When Sn3Si3N8 in R-3m is calculated with HSE, the formation energy per atom is -0.28 eV per atom. We ran PET-MAD-S 1.6 (machine-learned potential) on RbKAu₂SeS in Amm2 and found that its frequency of the lowest Γ-point optical mode (negative values denote imaginary frequencies) is 32.50 cm^-1. We ran SCAN on Hf₂Zr₂O in P4/mmm and found that its N(E) within ~0.2 eV of EF is 0.664 states/eV per atom. When plattnerite (lead dioxide) (under biaxial strain of -1.2% in the (100) plane) is calculated with vdW-DF3-opt1, the strain energy is -0.392 meV atom⁻¹ and the mean in-plane normal stress in the tension-positive convention is -0.940 GPa. We ran MACE-MPA-0 (machine-learned potential) on Sr2CaAl in P4/mmm and found that its V/N is 39.2 Å3/atom. We ran mBEEF on Ba₂MgAu in Amm2 and found that its formation energy per atom is -0.45 eV per atom. When InGaN2 in R3m (at 8 GPa) is calculated with PBE0-1/3, the calculated bandgap energy is 2.76 eV. As measured, In0.5Ga0.5N (alloy, wurtzite, P63mc) has a band gap of 1.75 eV (film, 295 K, optical absorption). We ran r²SCAN on Hf₄LiCu in Cmmm and found that its V/N is 19.0 Å3/atom. We ran HSE on CuAgCoBr4 in I-4 (+3% uniaxial strain along [110]) and found that its V/N is 29.8 Å3/atom. When MoNbCu₃Al₃ in P4mm is calculated with GGA-PBEsol, the C33 is 209.2 GPa, the C44 is 86.94 GPa, the VRH Poisson's ratio is 0.310, the longitudinal wave velocity of the polycrystalline aggregate is 5.953 km s⁻¹, the polycrystalline transverse sound velocity is 3.122 km s⁻¹ and the elastic-constant Debye temperature TD is 430.5 K. We ran HSE on Sc₂MoAl₂Ga in C2/m (sheared by +3.6% between the [010] and [100] axes) (remark: without LO-TO splitting) and found that its ω_max(Γ) is 430 cm^-1. We ran GFN1-xTB (tight binding) on WMo₂S₅Te in P3m1 (remark: doubtful: it relaxed to a cell whose proportions differ from the given one's by over 8%) and found that its V/N is 17.4 Å3/atom. We ran HSE on Ba₄AsI₅ in C2/m (remark: without LO-TO splitting) and found that its ω_max(Γ) is 130 cm^-1. We ran LDA on niobium monoxide in Pm3̄m and found that its N(E) within ~0.2 eV of EF is 0.373 states/eV per atom. When stannite copper cobalt tin selenide is calculated with GGA-PBEsol, the unit-cell edge length a is 5.605 Å, the cell length c is 11.07 Å, the density ρ is 5.927 g cm⁻³ and the mean nearest-neighbour distance is 2.368 Å. Measurements on it find a = 5.668, c = 11.315 Å (diffraction) and a density of 5.66 g/cm³ (tetragonal, calculated from X-ray cell). We ran evGW0@r2SCAN on palladium diphosphide in C2/c (uniaxial [001] strain of -2.4%) and found that its calculated bandgap energy is 0.60 eV. Measurements on unstrained PdP2 (C2/c) find a band gap of 0.65 eV. We ran HSE on Y₂SiS in P4/mmm and found that its formation energy per atom is -1.59 eV per atom. When PdBaAs in P6̄m2 is calculated with PET-OMAD-S (machine-learned potential), the modulus of rigidity (Hill average) is 18.83 GPa, the Hill Young's modulus EH is 51.21 GPa, the C11 is 101.0 GPa, the C12 is 75.95 GPa, the C13 is 34.79 GPa and the C33 is 76.15 GPa. We ran GGA-PBEsol on MgPb₂S₂Se in Immm (remark: doubtful) and found that its ε(0) is 63.9. When YRuGe3 in I4mm is calculated with HSE, the bulk modulus K is 115 GPa. We ran GGA-PBEsol on Mg₄VO₅ in I4/m (remark: not the ground state) and found that its formation energy per atom is -2.51 eV per atom. When MoNi₂Al in P6₃/mmc is calculated with HSE, the N(E) within ~0.2 eV of EF is 0.520 states/eV per atom. When Si₃Ge₂C in Imm2 is calculated with HSE, the formation energy per atom is 0.17 eV per atom. We ran WC on Sc₂CaSnO₆ in R3 (remark: doubtful: it includes the strain energy of another functional's geometry) and found that its formation energy per atom is -2.95 eV per atom.